Computed values

Within SevenNet-0 (machine-learned potential), Co3PbC in Pm-3m is found to have a mean atomic volume of 11.9 Å3/atom.

As measured, Ge (Fd-3m) at ambient pressure has a volume of 22.63 Å³/atom (diffraction). hexagonal-diamond Ge in P63/mmc (at 3 GPa) was studied in AM05, where its mean atomic volume equals 22.2 Å3/atom.

SiGe in Pmma (+3% biaxial strain in the (010) plane) was studied in DFT (LDA), where its mean atomic volume equals 21.6 Å3/atom.

Within GFN1-xTB (tight binding), RuCo2Ni2Si10 in I4mm (at 4 GPa) is found to have a mean atomic volume of 14.2 Å3/atom.

Au$_2$NaCs in P4/mmm was studied in DFT-PBE, where its mean atomic volume equals 30.9 Å3/atom.

Al$_5$P$_4$As in I$\bar{4}$ (+1.2% uniaxial strain along [001]) was studied in PBE+D3(BJ), where its mean atomic volume equals 20.8 Å3/atom.

Within DFT-PBEsol, AlIn$_2$Cu$_3$O$_6$ in P$\bar{3}$m1 (+0.5% biaxial strain in the (10-10) plane) is found to have a mean atomic volume of 12.5 Å3/atom.

Measurements on YKS2 (R-3m) find a volume of 25.54 Å³/atom (293 K, diffraction). Within DFT-PBEsol, YKS$_2$ in R$\bar{3}$m is found to have a mean atomic volume of 25.0 Å3/atom.

Within DFT (r2SCAN), BeGeCTe in I2$_1$2$_1$2$_1$ (-0.8% uniaxial strain along [100]) is found to have a mean atomic volume of 16.8 Å3/atom.

NbTaAs$_2$ in Imm2 was studied in PET-OMat-S (machine-learned potential), where its mean atomic volume equals 17.7 Å3/atom.

Within PET-MAD-S 1.6 (machine-learned potential), HfZnP$_2$ in R3m (at 4 GPa) is found to have a mean atomic volume of 21.4 Å3/atom.

AlAu$_2$ in P6$_3$/mmc was studied in EAM (force field), where its mean atomic volume equals 17.4 Å3/atom.

Within rev-vdW-DF2, Si$_4$C$_3$Ge in P3m1 is found to have a mean atomic volume of 13.4 Å3/atom.

Measurements on unstrained ScN (Fm-3m) find a volume of 11.39 Å³/atom (diffraction). rock-salt ScN in Fm-3m (+1.6% biaxial strain in the (001) plane) was studied in SCAN, where its mean atomic volume equals 11.6 Å3/atom.

In the lab, LuMg (Pm-3m) shows a volume of 25.89 Å³/atom (diffraction). Within DFT-PBE, B2 LuMg in Pm-3m is found to have a mean atomic volume of 25.9 Å3/atom.

Hg$_3$Cd$_3$MgTe$_7$ in R3m was studied in DFT-PBEsol, where its mean atomic volume equals 34.3 Å3/atom.

In experiments on unstrained In2O3 (R-3c), the volume is 12.61 Å³/atom (diffraction). Within DFT-PBEsol, corundum-type indium oxide in R$\bar{3}$c (-1% biaxial strain in the (11-20) plane) is found to have a mean atomic volume of 12.7 Å3/atom.

Within DFT-PBEsol, AlCoMnNb in F$\bar{4}$3m (-1% biaxial strain in the (001) plane) is found to have a mean atomic volume of 12.6 Å3/atom.

Measurements on MnB2 (P6/mmm) find a volume of 7.93 Å³/atom (diffraction). manganese diboride (MnB$_2$) in P6/mmm was studied in DFT-PBEsol (remark: not the ground state), where its mean atomic volume equals 7.4 Å3/atom.

Within revPBE, Pd$_2$Ge in P6$_3$/mmc is found to have a mean atomic volume of 15.8 Å3/atom.

Si$_5$GeP$_8$ in Pm (-1.5% biaxial strain in the (010) plane) was studied in SevenNet-0 (machine-learned potential), where its mean atomic volume equals 20.8 Å3/atom.

PdAg3 in Cmmm was studied in PET-MAD-S 1.6 (machine-learned potential), where its mean atomic volume equals 16.7 Å3/atom.

Within DFT-PBEsol, GaCa$_3$ in Fm$\bar{3}$m (at 4 GPa) is found to have a mean atomic volume of 25.7 Å3/atom.

TiHf$_2$CN$_2$ in Imm2 was studied in DFT-PBE, where its mean atomic volume equals 11.3 Å3/atom.